First-principles data

Rb2CeBr5 (space group Pnma, no. 62) was studied in r2SCAN+U (remark: the magnetic order is undecided), where its largest site-resolved magnetic moment equals 1.00 μ_B, its net magnetization equals 0.04 T and its energy of the lowest non-ferromagnetic order relative to the ferromagnetic state equals 0.0 meV per magnetic atom.
Within r2SCAN+rVV10, RbCr2OSe2 (space group P4/mmm, no. 123) is found to have a largest site-resolved magnetic moment of 2.64 μ_B, a net magnetization of 0.00 T, an absolute spin polarisation at the Fermi level of 0.0 % and an energy of the lowest non-ferromagnetic order relative to the ferromagnetic state of -98 meV per magnetic atom.
dilithium manganese silicate (space group P1, no. 1) was studied in r2SCAN+U, where its largest site-resolved magnetic moment equals 4.05 μ_B, its net magnetization equals 0.00 T and its energy of the lowest non-ferromagnetic order relative to the ferromagnetic state equals -34.3 meV per magnetic atom.
NiZr(BO3)2 (space group R-3) was studied in GGA-PBE, where its largest site-resolved magnetic moment equals 1.60 μ_B, its net magnetization equals 0.00 T and its energy of the lowest non-ferromagnetic order relative to the ferromagnetic state equals -4 meV per magnetic atom.
Within r2SCAN+U+rVV10, RaVHO2 (space group Cmcm, no. 63) is found to have a largest site-resolved magnetic moment of 1.33 μ_B, a net magnetization of 0.00 T and an energy of the lowest non-ferromagnetic order relative to the ferromagnetic state of -86 meV per magnetic atom.
In the lab, RbFeCl3 (P63/mmc) shows an ordered moment of 2 μB (for Fe, 1.6 K, neutron powder diffraction). Within GGA-PBE, RbFeCl3 (space group Imm2, no. 44) is found to have a largest site-resolved magnetic moment of 3.43 μ_B, a net magnetization of 0.00 T and an energy of the lowest non-ferromagnetic order relative to the ferromagnetic state of -9 meV per magnetic atom.
Li5MnO3 (space group C2/m, no. 12) was studied in GGA-PBE, where its largest site-resolved magnetic moment equals 2.63 μ_B, its net magnetization equals 0.00 T, its absolute spin polarisation at the Fermi level equals 0.0 % and its energy of the lowest non-ferromagnetic order relative to the ferromagnetic state equals -179 meV per magnetic atom.
Within r²SCAN, La3Si2 (space group P4/mbm) is found to have a largest site-resolved magnetic moment of 0.12 μ_B, a net magnetization of 0.06 T, an absolute spin polarisation at the Fermi level of 33 % and an energy of the lowest non-ferromagnetic order relative to the ferromagnetic state of 4 meV per magnetic atom.